DFT results

Compound  Symmetry  Case  experiment  Method  Result
1T-platinum diselenide  -  -  PtSe2 (1T, P-3m1): band gap 0.62 eV (film, bilayer, scanning tunneling spectroscopy)  DFT-r2SCAN  computed band gap 0.0 eV
2H-copper scandium oxide  P63/mmc  -  a = 3.218, c = 11.405 Å (250 K, diffraction)  DFT (LDA)  crystal density 4.803 g/cc; mean nearest-neighbour (NN) spacing 1.867 Å; unit-cell edge length a 3.165 Å; c-axis lattice parameter 11.20 Å; average Sc-site bond length (6 nearest neighbors) 2.086 Å
monoclinic ordered CsPbCl1.5Br1.5  Cm  -0.8% isotropic strain within the (100) plane  -  DFT-PBEsol  electron band mass 0.33 m₀
rhombohedral Sb2Se3  R-3m  -  -  PET-MAD-S 1.6+D3(BJ) (machine-learned potential)  lowest optical phonon frequency at Γ (imaginary shown as negative) 53.41 cm^-1
cubic Cs2NaAlCl6  Fm-3m  -2% isotropic strain within the (001) plane  -  GLLB-SC  electron band mass 0.52 m₀
trigonal HfNb3Si2C6  P3m1  -  -  PET-OMAD-S (machine-learned potential)  elastic tensor component C44 32.97 GPa; Poisson's ratio (Voigt–Reuss–Hill average) 0.356; longitudinal acoustic velocity (polycrystalline average) 6.587 km/s; transverse wave speed c_T in a polycrystalline solid 3.113 km/s; Debye characteristic temperature from elastic data 442.9 K
GeFe2O4  Fd-3m  -1.2% biaxial strain in the (110) plane  unstrained GeFe2O4 (Fd-3m): ordered moment 4.05 μB (for Fe, 1.8 K, neutron powder diffraction)  DFT-r2SCAN  electronic density of states near the Fermi level (within about 0.4 eV) 0.340 states/eV per atom; spin polarization near the Fermi level -98.59 %; max. atomic spin moment m_s 3.639 Bohr magnetons
TiSnP2I2  Pm  on the lattice of HfSnP2I2  -  PBE+D3(BJ)  electronic density of states near the Fermi level (within about 0.2 eV) 0.388 states/eV per atom
monoclinic Pd3NiGe4  Pm  at 7.5 gigapascals  -  DFT-PBE  atomic volume 15 Å3/atom
zinc blende ZnTe  -  -1.2% isotropic strain within the (001) plane  unstrained ZnTe (F-43m): volume 28.22 Å³/atom (diffraction)  DFT-PBE  atomic volume 29 Å3/atom
face-centered cubic copper  -  -  volume 11.49 Å³/atom (180 K, diffraction)  DFT-PBE  atomic volume 12 Å3/atom
monoclinic ordered CuAlS1.5Se0.5  C2  -  -  PET-OMAD-S+D3(BJ) (machine-learned potential)  G_H 30.42 GPa; E_Hill 82.01 GPa
tetragonal titania (TiO2)  P42/mnm  keeping the SnO2 lattice  unstrained TiO2 (anatase, I41/amd): hole mass 0.8 m_e  DFT-r2SCAN  orientationally averaged effective hole mass (harmonic average) 2.319 m₀
orthorhombic ordered Sn0.25Si0.75  Fmm2  +2% [001] uniaxial strain  -  GFN1-xTB (tight binding)  atomic volume 26 Å3/atom
La2Au4GaSb  R-3m  -  -  DFT-PBEsol  atomic volume 22 Å3/atom
tetragonal IrCuAl2  P4/mmm  -  -  PET-OMat-S (machine-learned potential)  atomic volume 14 Å3/atom
Ru2CoNiSi8  C2/m  -  -  DFT-PBE  E_form -0.4 eV per atom
ilmenite-type manganese metagermanate  R-3  -  -  DFT-r2SCAN  electron band mass 0.33 m₀
tetragonal cuprous aluminate (CuAlO2)  I-42d  +0.8% isotropic strain within the (001) plane  -  DFT-PBEsol  out-of-plane strain ε_⊥ for the (001) orientation -1.037 %
monoclinic NiAgCu4  Cm  -  -  DFT-PBE  computed band gap 0.0 eV
GaP  I4mm  at 1.5 GPa  GaP (F-43m) at ambient pressure: volume 20.24 Å³/atom (diffraction)  optB88-vdW  atomic volume 18 Å3/atom
Ti2IrNiSi2  Pmn21  +3% biaxial strain in the (100) plane, other dimensions held  -  DFT-r2SCAN  electronic density of states near the Fermi level (within about 0.4 eV) 0.636 states/eV per atom; ΔE vs. the undeformed cell 32.86 meV per atom; average in-plane stress (σ_xx + σ_yy)/2 (tensile > 0) 12.15 GPa
monoclinic SnHfSiO6  P2  at 4.5 gigapascals  -  GLLB-SC  computed minimum direct band gap 6.943 eV
hexagonal Zn4InGaO7  P63/mmc  -2.4% isotropic strain within the (0001) plane  -  DFT-PBE  computed minimum direct band gap 0.942 eV